EuIrGe3 (europium iridium germanide) (I4mm) was studied in DFT (PBEsol) (remark: in its own antiferromagnetic order), where its magnetic moment per atom equals 0.00 μB per atom. In the lab, it shows a saturation moment per atom of 1.4 μB (single crystal, in a saturating field, high-field magnetization). cyanospinel K2CdC4N4 was studied in B3LYP, where its G_iso equals 3.80 GPa, its tensile modulus (isotropic) equals 10.5 GPa, its Poisson coefficient ν in the isotropic approximation equals 0.382, its stiffness matrix element C11 equals 20.9 GPa, its stiffness matrix element C12 equals 11.7 GPa and its stiffness matrix element C13 equals 11.7 GPa.